Task: estimate the PBE result for L21 MnRu$_{2}$Si (-1.5% biaxial strain parallel to (001)).
Answer: net magnetic moment 0.75 μB per atom

Task: estimate the LDA result for trigonal SnReS$_{4}$ in P3m1.
Answer: net magnetic moment 0.09 μB per atom

Task: estimate the PBEsol result for monoclinic FeC$_{2}$N$_{2}$S$_{2}$ in C2/m.
Answer: net magnetic moment 0.57 μB per atom

Task: estimate the PBE result for orthorhombic LiFeNbO$_{4}$ in Imma (shear strain of +1.5% between the [100] and [010] directions).
Answer: net magnetic moment 0.57 μB per atom

Task: estimate the PBEsol result for tetragonal Sc$_{3}$V$_{3}$Tl$_{2}$C$_{2}$ in P$\bar{4}$m2 (+1% biaxial strain parallel to (110)).
Answer: net magnetic moment 0.29 μB per atom

Task: estimate the PBEsol result for tetragonal TaNb$_{4}$VN$_{6}$ in P4/mmm (at a pressure of 5 GPa).
Answer: net magnetic moment 0.06 μB per atom

Q: What does BLYP give for monoclinic TiRuO$_{4}$ in P2$_{1}$/c (at a pressure of 2.5 GPa)?
A: The net magnetic moment is 0.04 μB per atom.

Q: What does PBE give for Mn6FePd in Pm-3 (remark: not the ground state)?
A: The net magnetic moment is 0.61 μB per atom.

Q: What does AM05 give for B2 CoFe in Pm-3m?
A: The net magnetic moment is 2.22 μB per atom.
Experiment gives it a saturation moment per atom of 2.35 μB (CsCl type (B2), atomically ordered).

Q: What does r2SCAN give for hexagonal VNbS$_{4}$ in P$\bar{6}$m2 (-2.4% biaxial strain parallel to (0001))?
A: The net magnetic moment is 0.16 μB per atom.

Q: What does PBEsol give for Fe2PdNiB2 in Cm (+4.5% shear strain between [100] and [010])?
A: The net magnetic moment is 0.71 μB per atom.

Q: What does PBE give for trigonal Sn$_{2}$VSe$_{3}$Te$_{3}$ in P3m1?
A: The net magnetic moment is 0.15 μB per atom.

Task: estimate the PBE result for tetragonal Co$_{3}$Pd in P4/mmm.
Answer: net magnetic moment 1.35 μB per atom

Task: estimate the r2SCAN result for Cr3S4-type Co$_{3}$Se$_{4}$.
Answer: net magnetic moment 0.23 μB per atom

Task: estimate the PW91 result for rhombohedral CoZnO$_{3}$ in R$\bar{3}$ (+0.5% [0001] uniaxial strain).
Answer: net magnetic moment 0.20 μB per atom

Task: estimate the PBEsol result for HfMoN2F2 in P-4m2 (on the lattice of HfZrN2F2).
Answer: net magnetic moment 0.32 μB per atom

Task: estimate the PBEsol result for tetragonal Ca$_{2}$Mn$_{2}$N in P4/mmm (under biaxial strain of +1% in the (001) plane, other dimensions fixed).
Answer: net magnetic moment 0.00 μB per atom

Task: estimate the LDA result for Ca3SbVO7 in I4mm.
Answer: net magnetic moment 0.13 μB per atom

Q: What does PBE+U give for trigonal Mn$_{4}$In$_{3}$Al$_{2}$O$_{14}$ in P321?
A: The net magnetic moment is 0.65 μB per atom.

Q: What does r2SCAN give for GdYN2 in P-6m2 (at 15 GPa)?
A: The net magnetic moment is 1.75 μB per atom.

Task: estimate the LDA result for full-Heusler TiCo$_{2}$Sn.
Answer: net magnetic moment 0.42 μB per atom
In the lab, it shows a saturation moment per atom of 0.49 μB (full Heusler).

Q: What does MS2 give for a two-dimensional (2D) nanosheet of VSe$_{2}$?
A: The net magnetic moment is 0.36 μB per atom.

Task: estimate the PBE+U result for rhombohedral LiRh$_{3}$Fe$_{2}$O$_{8}$ in R3m.
Answer: net magnetic moment 0.00 μB per atom

Task: estimate the PBE result for rhombohedral LiCoPO$_{4}$ in R$\bar{3}$ (remark: not the ground state).
Answer: net magnetic moment 0.00 μB per atom
In the lab, LiCoPO4 (olivine, orthorhombic, Pnma) shows a saturation moment per atom of 0.5143 μB (along b, pulsed-field magnetization).

Q: What does PBEsol give for cubic IrO$_{2}$ in Fm$\bar{3}$m (at the lattice parameters of HfO$_{2}$)?
A: The net magnetic moment is 0.00 μB per atom.

Q: What does PBEsol+U give for rhombohedral CdFeC$_{2}$O$_{6}$ in R$\bar{3}$ (at the lattice parameters of CaCdC$_{2}$O$_{6}$)?
A: The net magnetic moment is 0.40 μB per atom.

Task: estimate the PBEsol result for hexagonal TiNbCo$_{6}$ in P$\bar{6}$m2 (shear strain of +2.25% between the [0001] and [1$\bar{1}$00] directions).
Answer: net magnetic moment 0.00 μB per atom

Q: What does WC give for cubic FePt in Pm$\bar{3}$m (remark: not the ground state)?
A: The net magnetic moment is 1.72 μB per atom.
In experiments on FePt (P4/mmm), the net moment is 1.7 μB/atom.

Task: estimate the r2SCAN result for Cs2MnV4O13 in I4mm.
Answer: net magnetic moment 0.15 μB per atom

Q: What does LDA (VWN) give for ilmenite-type CoMnO$_{3}$ (remark: not the ground state)?
A: The net magnetic moment is 1.07 μB per atom.
Experimentally, it has a saturation moment per atom of 0.144 μB (ilmenite, extrapolated to 0 K and infinite field).

Task: estimate the PBE result for monoclinic Co$_{3}$CuTe$_{4}$ in P2/m.
Answer: net magnetic moment 0.16 μB per atom

Task: estimate the PBE result for orthorhombic ordered VTa$_{0.5}$Nb$_{0.5}$O$_{4}$ in Immm (ferromagnetic configuration).
Answer: net magnetic moment 0.33 μB per atom